DFT (PBEsol) gives a (11-20)-oriented Al1 As1 In2 Sb2 surface (space group P3m1) (6.6 Å thick film) an average nearest-neighbor distance ⟨d_NN⟩ of 2.651 Å, a slab thickness between the outermost nuclei of 5.220 Å and a separation of the closest pair of atoms of 2.470 Å.
rev-vdW-DF2 gives a sheet of α-GeSe (space group Pnma) (3 layers) a conduction band minimum below the vacuum level of 3.82 eV. When GeSe (Pnma) is measured, the electron affinity is 4.27 eV (ionisation energy less the band gap).
PBE+D3(BJ) predicts that HfPt2SeTe5 (space group P3m1) has a lattice parameter a of 3.971 Å and a c of 16.71 Å.
hybrid DFT (HSE06) gives a (1 1 0)-oriented antifluorite dipotassium oxide surface (6.7 Å thick film) a theoretical band gap E_g of 1.89 eV.
DFT (PBE) predicts that a two-dimensional crystal of Hf1 S1 Se1 (space group P3m1) (number of layers: 2) has an IP of 5.73 eV.
SevenNet-0 (machine-learned potential) gives the (11-20) surface of InBP2 (space group P3m1) (7.3 Å film) a surface energy of -0.09 J/m^2.
DFT (PBEsol) gives a (10-10)-oriented Cs1 I2 Tl1 surface (space group P-3m1) (13.5 Å thick film) a conduction band minimum below the vacuum level of 2.75 eV.
GFN1-xTB (tight binding) gives Cu_{i} (q = 0) in C5 Si4 Sn1 (space group R3m) (40-site supercell) a theoretical largest E_g near the Fermi energy of 1.368 eV and a theoretical highest occupied to lowest unoccupied eigenvalue gap of 0.000 eV.